Simulation summary

At the SevenNet-l3i5 (machine-learned potential) level, Ge3Sn [R3m] (-1.5% uniaxial strain along [11-20]) shows a strain energy per atom of 1.028 meV atom⁻¹ and a tension-positive uniaxial stress of -0.842 GPa.
At the PBE+U level, GdRu4In2Sn4 [I-42m] shows an E_f of -0.16 eV/atom.
At the PET-OMat-S (machine-learned potential) level, TiMnSrSe4 [Imma, no. 74] (+1.5% biaxial strain parallel to (001)) shows a mean atomic volume of 26.8 A^3/atom.
At the PET-OMat-S+D3(BJ) (machine-learned potential) level, Sb3Al3PAs5 [P3m1, no. 156] shows an E_f of -0.01 eV/atom.
According to PBE+D3, HgCuAgI4 [P222, no. 16] (remark: doubtful) has a CBM effective mass of 0.30 m0.
At the WC level, W2NbTa2C5 [C2/m, no. 12] shows a calculated band gap of 0.00 eV.
According to DFT-LDA, Ti3Ca2BaO9 [Cmmm, no. 65] (at the lattice parameters of BaSr2Ti3O9) has a calculated direct band gap of 1.956 eV.
At the optB88-vdW level, a sheet of GaTe shows an average in-plane Young's modulus of the sheet of 54.15 N/m.
At the SevenNet-l3i5 (machine-learned potential) level, LiAlO2 [Cmmm] shows an E_f of -2.68 eV/atom. Experimentally, LiAlO2 (P41212) has a formation enthalpy of -1190 kJ/mol (298 K, Kubaschewski's thermochemical tables).
At the GW (G0W0 from PBE) level, Zn2CdMgO4 [Amm2, no. 38] shows a calculated band gap of 1.74 eV.
At the DFT (PBE) level, Pb7Sn5Si4 [P3m1, no. 156] shows a DOS within ~0.4 eV of EF of 0.295 states/eV per atom.
According to DFT (PBEsol), GeSiO4 [I41md, no. 109] (under uniaxial strain of -0.5% in the [110] direction) has an average transverse strain of 0.159 %.